compound  space group  system  method  remark  result  experiment
Ga1 Ir2 Ni1 Zn2 Zr3  Cm, #8  Sc at the Zr position (site 1 of 2), 1 in 9  DFT-r2SCAN  -  density of states within about 0.4 eV of the Fermi level 0.623 states/eV per atom  -
Ti3SiC  -  (001) film, about 12 Å thick (on the ordered crystal's own axes), with Nb for the outermost Ti  DFT-r2SCAN  -  density of states within about 0.2 eV of the Fermi level 0.589 states/eV per atom  -
Ni3 O6 Pt1  R3, #146  -  DFT-HSE06  -  calculated widest gap near the Fermi level 1.824 eV; calculated gap between filled and empty levels 1.824 eV; largest spin moment on one atom 1.722 μB  -
Au1 Cu1 Si2 Y1  I$\bar{4}$m2, #119  -  r²SCAN+SOC  -  density of states within about 0.2 eV of the Fermi level 0.202 states/eV per atom  -
As1 Hg1 P1(11$\bar{2}$0)  P3m1, #156  10.5 Å film  HISS  doubtful: it includes the strain energy of another functional's geometry  surface energy 0.51 J/m2  -
Co7 Ir1 Si8  R3, #146  Mn at the Co position (site 3 of 3), 1 in 14  DFT-r2SCAN  -  density of states within about 0.4 eV of the Fermi level 0.472 states/eV per atom  -
Ba2UMnS4O2  I4/mmm  -  DFT-PBEsol  -  net magnetic moment 0.50 μB/atom  -
C1 Se1 Y2  P6$_3$/mmc, #194  neutral vacant Y site, 32-atom cell, from the pure elements  DFT (LDA)  doubtful: it includes the strain energy of another functional's geometry  formation energy 7.21 eV  -
B4P3Sb  Amm2  neutral Sb interstitial, 64-atom cell, from the pure elements  DFT-PBEsol  doubtful: a label or description may not fit the structure that was computed  formation energy 6.54 eV  -
Au1 Zr1  P4/nmm, #129  In at the Au position, 1 in 16  AM05  doubtful: it includes the strain energy of another functional's geometry  substitution energy 0.84 eV  -
Cd3 S7 Zn4  Cm, #8  neutral vacant Zn site (site 4 of 4), 28-atom cell  DFT-HSE06  -  calculated widest gap near the Fermi level 2.483 eV; calculated gap between filled and empty levels 0.000 eV  -
rutile MoO2  P42/mnm  (110) surface, 6.9 Å film  DFT-PBEsol  -  work function 5.70 eV  MoO2 (P21/c): work function 5.9 eV (photoemission spectroscopy)
thortveitite-type Sc$_2$Ge$_2$O$_7$  C2/m, #12  Ag at the Ge position, 1 in 6  DFT-PBEsol  -  substitution energy 7.23 eV  -
HgZnTe2  I-42d  Sb substituting for Te, 1 in 16  DFT-PBEsol  -  substitution energy 1.07 eV  -
Hf1 Ni1 Ru1 Zn1  Pmmm, #47  -  DFT-r2SCAN  -  lattice constant a 3.381 Å; lattice constant b 4.074 Å; lattice constant c 4.145 Å  -
Mo3 S3 Se2 Te1  P3m1, #156  neutral interstitial Te, 36-atom cell  HSE06+D3(BJ)  -  net spin moment of the cell 0.000 μB; largest spin moment on one atom 0.000 μB  -
In1 S1 Y3  Cmcm, #63  -  DFT-r2SCAN  -  formation energy -1.26 eV/atom  -
Mg3 Sn1 Zn2  P4/mmm, #123  neutral Zn-on-Sn antisite defect, 54-atom cell  optB88-vdW  -  density of states within about 0.4 eV of the Fermi level 0.362 states/eV per atom  -
Cs2 F6 Na1 Tl1  Fm$\bar{3}$m, #225  O at the F position, 16.7% O  MS-PBEl  -  net spin moment of the cell 1 μB; largest spin moment on one atom 0.784 μB  -
CoNi5Zn6  Cmmm  -  DFT-r2SCAN  -  volume 11.6 Å³/atom  -
Al4 C1 O4  Cmc2$_1$, #36  -  HSEsol  -  calculated widest gap near the Fermi level 5.129 eV; calculated gap between filled and empty levels 5.129 eV  -
Pd1 Zn11 Zr1  P$\bar{1}$, #2  neutral vacant Zn site (next to 2 Pd and 8 Zn), 26-atom cell  HSEsol  -  density of states within about 0.4 eV of the Fermi level 0.291 states/eV per atom  -
CoAsS  Pmn21  -  DFT-r2SCAN  -  volume 14.7 Å³/atom  CoAsS (Pca21): volume 14.51 Å³/atom (diffraction)
Ti4Mo3  -  (10-11) film, about 11 Å thick ({433} on the underlying cubic axes), with Hf for the outermost Ti  DFT-PBEsol  -  density of states within about 0.2 eV of the Fermi level 1.409 states/eV per atom  -